Calculated properties

Compound; Symmetry; Method; Remark; Result; experiment
Sc2GaSb; Cmcm; DFT (r2SCAN); metallic, and in good metals electrons carry most of the heat; "B/G 1.62; speed of longitudinal sound waves 5.03 km/s; transverse wave speed c_T 2.93 km/s; average speed of sound 3.25 km/s; Debye temperature 341 K; κ_ph,min 0.75 W/(m·K)"; -
MnIn5I7; Cm, #8; r2SCAN+U+rVV10; -; "mean net atomic charge of Mn from Bader analysis 1.15 e; mean net atomic charge of In from Bader analysis 0.61 e; mean net atomic charge of I from Bader analysis -0.60 e"; -
LaNi2Ir; R-3m, #166; DFT (r2SCAN); -; "per-atom electron population of the occupied La(5d) states 2.1; occupied La 5d band center relative to the Fermi level -2.87 eV; per-atom electron population of the occupied La(4f) states 0.2; occupied La 4f band center relative to the Fermi level -2.03 eV; per-atom electron population of the occupied Ni(3d) states 8.8; occupied Ni 3d band center relative to the Fermi level -2.10 eV"; -
InSn; P2_1/m, #11; DFT (r2SCAN); -; calculated band gap including spin-orbit coupling 0.00 eV; InSn (phase not stated): band gap 0 eV (a metal, no gap)
La2Pd4GeSb3; P-4m2, #115; DFT (r2SCAN); -; "minimum Pd–Ge interatomic distance 2.61 Å; minimum Pd–Sb interatomic distance 2.61 Å; minimum La–Sb interatomic distance 3.47 Å"; -
Ca2Ni4RuGe3; P-4m2, #115; DFT (r2SCAN); -; "per-atom electron population of the occupied Ge(4p) states 3.4; occupied Ge 4p band center relative to the Fermi level -3.42 eV"; -
15R-ZnS; R3m; DFT (r2SCAN); -; CBM effective mass 0.21 m₀; ZnS (F-43m): electron mass 0.2 m_e (infrared cyclotron resonance in pulsed fields)
CaGa2Sb2O7; R32, #155; r2SCAN shifted to the HSE06 gap; -; "long-wavelength limit of the optical refractive index n_∞ 1.89; ε_∞ 3.58; real part of the complex refractive index at 589 nm 1.94; optical birefringence (λ → ∞) 0.107; birefringence at 589 nm 0.126; Abbe number 24"; -
Ni2ZnB; C2/m, #12; DFT (r2SCAN); -; ρλ along the worst axis 22.5 ×10⁻¹⁶ Ω m²; -
tantalum diboride (TaB2); I4_1/amd, #141; DFT (r2SCAN); -; "Drude plasma energy ħΩ_p 8.67 eV; root-mean-square Fermi velocity 9.35 ×10⁵ m/s; resistivity–mean free path product (ρλ) 6.32 ×10⁻¹⁶ Ω m²; minimum unscreened plasma frequency 8.28 eV; maximum Drude plasma frequency 8.86 eV; ρλ product along the best axis 6.07 ×10⁻¹⁶ Ω m²"; -
rubidium hexafluorobismuthate (RbBiF6); P4_2/mcm, #132; DFT (r2SCAN); -; formation energy -2.38 eV/atom; -
Sc4Rh3Al; P4/mmm, #123; DFT (r2SCAN); -; "colour parameter L* 67; a* value 13; CIELAB yellow-blue coordinate b* 2; C* 13"; -
Li4La3Ge4; Immm; DFT (r2SCAN); -; "elastic stiffness C11 123 GPa; elastic stiffness C12 39.4 GPa; elastic stiffness C13 27.0 GPa; elastic stiffness C22 90.1 GPa; elastic stiffness C23 21.2 GPa; elastic stiffness C33 130 GPa"; -
Rb2NaCuBr5; Cmc21; r2SCAN+U+rVV10; -; atomic volume 32.4 Å³/atom; -
CaPd7Au4; P-1, #2; DFT (r2SCAN); -; "minimum Pd–Au interatomic distance 2.80 Å; NN Pd–Pd separation 2.80 Å; minimum Ca–Pd interatomic distance 2.85 Å"; -
BaSb2S4; P2_1/c, #14; r2SCAN+rVV10; -; atomic volume 26.5 Å³/atom; volume 26.58 Å³/atom (diffraction)